{"formula": "BiScS3", "sg": "R3c", "case": "-1.6% [1-100] uniaxial strain", "xc": "HSE", "lowest optical phonon at the zone centre (negative if imaginary) [cm⁻¹]": 46.56}
{"formula": "CsCl-type cesium iodide", "sg": "Pm-3m", "case": "0.5 GPa", "measured": "CsI (Pm-3m) at ambient pressure: optical gap = 5.88 eV (9 K, three-photon spectroscopy)", "xc": "r²SCAN0", "calculated band gap [eV]": 6.00}
{"formula": "Mg2BeHgZn2S6", "sg": "C2", "xc": "r²SCAN", "volume [Å³/atom]": 20.5}
{"formula": "AgCuBr2Cl2", "sg": "C2", "xc": "r²SCAN+D3(BJ)", "remark": "not the ground state; doubtful", "bulk modulus [GPa]": 19}
{"formula": "ZnMgTe2", "sg": "P-4m2", "xc": "r²SCAN", "volume [Å³/atom]": 31.1}
{"formula": "PtSn2Zr2S10", "sg": "P-3m1", "case": "0.5 GPa", "xc": "rVV10", "lowest optical phonon at the zone centre (negative if imaginary) [cm⁻¹]": 17.00}
{"formula": "Lu2BrClI4", "sg": "Pm", "xc": "mTASK", "remark": "doubtful", "hole mass (harmonic mean over directions) [m_e]": 0.682}
{"formula": "Mg4ZnCdAs4", "sg": "Cm", "xc": "r²SCAN", "mean electron mass [m_e]": 0.26}
{"formula": "InGa3AsSb3", "sg": "P3m1", "xc": "r²SCAN", "remark": "without LO-TO splitting", "top optical phonon [cm-1]": 246}
{"formula": "Ge6SiC", "sg": "R3m", "case": "+0.5% uniaxial strain along [0001]", "xc": "r²SCAN", "volume [Å³/atom]": 19.8}
{"formula": "TiZr3O8", "sg": "P-43m", "case": "+1.6% (001) biaxial strain", "xc": "rigid-ion Morse (force field)", "energy relative to the unstrained cell [meV/atom]": 9.647, "mean in-plane stress, positive in tension [GPa]": 8.426}
{"formula": "Y2Cs2S3Te", "sg": "P3m1", "xc": "r²SCAN", "volume [Å³/atom]": 31.4}